Calculated properties

| crystal | space group | system | functional | remark | result | observed |
|---|---|---|---|---|---|---|
| intermetallic Au5Ag2In3 | C2/c, No. 15 | - | DFT (r2SCAN) | - | ΔE_f -0.13 eV atom⁻¹ | - |
| intermetallic ScZrTiAl | P4/nmm, No. 129 | (100)-oriented surface, 4.2 Å slab | DFT (r2SCAN) | - | E_surf 1.50 J/m² | - |
| AgP2S6V | - | phosphorus-site zinc in a sheet, 1/4 substitution | DFT (r2SCAN) | not the ground state; doubtful | CBM depth below vacuum 5.86 eV | - |
| MgLa2YN (magnesium lanthanum yttrium nitride) | P4/mmm, No. 123 | neutral vacant magnesium site, 30-atom supercell, elemental reference states | DFT-PBEsol | - | defect formation energy 1.90 eV | - |
| Ruddlesden–Popper Sr3Ti2O7 | I4/mmm | Bi substituting for Ti, 1 in 8 | hybrid DFT (HSE06) | doubtful: it includes the strain energy of another functional's geometry | substitution energy E_sub 9.58 eV | - |
| Al2Ir2Mn2TaV | P-4m2, No. 115 | - | r²SCAN+rVV10 | - | DOS within ~0.4 eV of E_F 0.160 states/eV per atom | - |
| As3BGaIn | P1, No. 1 | gallium-site iron (site 2 of 2), 1/4 substitution | hybrid DFT (HSE06) | doubtful: the cell isn't fully relaxed | calculated HOMO-LUMO gap 0.000 eV; net spin magnetisation per cell 3.75 μ_B; largest atomic spin magnetic moment 3.338 μ_B | - |
| intermetallic Y2ScAu | Imm2, No. 44 | (100)-oriented surface, 7.1 Å slab | hybrid DFT (HSE06) | doubtful: it includes the strain energy of another functional's geometry | E_surf 1.18 J/m² | - |
| cesium selenide (Cs2Se) | Fdd2, No. 43 | (010)-oriented surface, 9.6 Å slab | DFT-PBEsol | - | ionisation energy 2.66 eV | - |
| intermetallic ScPtGa | P-6m2, No. 187 | neutral vacant gallium site, calculated in a cell of 36 atoms | DFT (r2SCAN) | doubtful: the cells may differ in a second way, such as a distortion that only some of them made, so their differences needn't come from the stated change | DOS within ~0.4 eV of E_F 0.541 states/eV per atom | - |
| intermetallic VMo | Fd-3m, No. 227 | - | DFT (r2SCAN) | - | ΔE_f -0.11 eV atom⁻¹ | - |
| Mo5Se8Te2 | - | neutral Te vacancy (site 2 of 2) in a sheet, 30-atom cell, from the pure elements | PET-OMAD-S (machine-learned potential) | - | defect formation energy 2.19 eV | - |
| intermetallic IrCo5Al2 | Amm2, No. 38 | - | PBEsol+DMFT | - | max. long-lived d moment (PM state) 0.695 μ_B; maximum short-time (τ = 0) d-shell moment 1.559 μ_B | - |
| CoPd | - | (0001) film, about 8 Å thick ({111} on the underlying cubic axes) | PBEsol+SOC | - | DOS within ~0.2 eV of E_F 1.056 states/eV per atom; largest atomic spin magnetic moment 1.833 μ_B; largest orbital moment magnitude on any atom 0.114 μ_B | - |
| Ga2BN2P | Imm2 | (100) surface, 4.8 Å film | r²SCAN+rVV10 | - | E_surf 1.57 J/m² | - |
| intermetallic AgSn | I4/m, No. 87 | (100)-oriented surface, 10.6 Å slab | HSE12s | doubtful: it includes the strain energy of another functional's geometry | E_surf 0.53 J/m² | - |
| Al2AsGe2PSr4 | Pm, No. 6 | - | DFT (r2SCAN) | - | m_e* 0.43 m₀ | - |
| intermetallic RhPd4Zn5 | P4/mmm, No. 123 | (101)-oriented surface, 11.9 Å slab | HISS | - | calculated bandgap 0.00 eV | - |
| barium cobaltite (BaCoO3) | Cmcm, No. 63 | (100)-oriented surface, 8.5 Å slab | vdW-DF-C09 | doubtful | work function 4.05 eV | - |
| Nb4ZnSnC2 | P-6m2 | (11-20) surface, 4.8 Å film | r²SCAN+D3(BJ) | - | DOS within ~0.2 eV of E_F 0.468 states/eV per atom | - |
| CdCu2GeSSe3 | P1, No. 1 | - | hybrid DFT (HSE06) | - | calculated maximum gap around the Fermi energy 1.077 eV; calculated HOMO-LUMO gap 1.077 eV | - |
| Y4BiTe3 | I4/mmm | neutral Y vacancy (next to 1 Bi and 5 Te), 40-atom cell, from the pure elements | DFT-PBEsol | - | defect formation energy 0.75 eV | - |
| intermetallic NbPt2 | Immm, No. 71 | (110)-oriented surface, 6.8 Å slab | HISS | doubtful: it includes the strain energy of another functional's geometry | E_surf 2.04 J/m² | - |
| intermetallic Pd6CuGa5 | P2/m, No. 10 | - | hybrid DFT (HSE06) | doubtful: it includes the strain energy of another functional's geometry | ΔE_f -0.71 eV atom⁻¹ | - |
| B2Mn6Si | Immm, No. 71 | manganese-site nickel (3-fold site), 1/24 substitution | DFT-PBEsol | doubtful: the cells may be in different spin or electronic states, so their differences needn't come from the stated change | net spin magnetisation per cell 2.708 μ_B | - |
| SrZn2F6 (strontium zinc fluoride) | C2/m, No. 12 | neutral copper interstitial defect, 36-atom supercell, elemental reference states | optB86b-vdW | doubtful: it includes the strain energy of another functional's geometry | defect formation energy 3.42 eV | - |
| Ge3Si5 | P-4m2 | neutral H interstitial, 32-atom cell | rev-vdW-DF2 | doubtful | net spin magnetisation per cell 0.255 μ_B; largest atomic spin magnetic moment 0.037 μ_B | - |
| CHf2Si | P63/mmc, No. 194 | neutral interstitial hafnium, calculated in a cell of 32 atoms | optB88-vdW | - | DOS within ~0.4 eV of E_F 0.383 states/eV per atom | - |
| B2NP | Pmc21 | (110) surface, 5.0 Å film | hybrid DFT (HSE06) | - | mean nearest-neighbour (NN) spacing 1.558 Å; separation of the film's two opposite outermost atomic planes 5.503 Å; min. internuclear distance 1.460 Å | - |
| rock-salt magnesium telluride | - | - | r²SCAN+rVV10 | - | cell volume per atom 26.0 Å³ per atom | MgTe (P63mc): volume 33.00 Å³/atom (diffraction) |
| Bi3O2SbSr8 | Amm2, No. 38 | - | DFT (r2SCAN) | - | directional harmonic mean hole mass ⟨1/m_h*⟩⁻¹ 0.267 m₀ | - |
| intermetallic Fe6Ga2Al | C2/m, No. 12 | (100)-oriented surface, 7.9 Å slab | DFT-PBEsol | doubtful: the cells may differ in a second way, such as a distortion that only some of them made, so their differences needn't come from the stated change | DOS within ~0.2 eV of E_F 0.662 states/eV per atom; spin polarization near the Fermi level -33.36 % | - |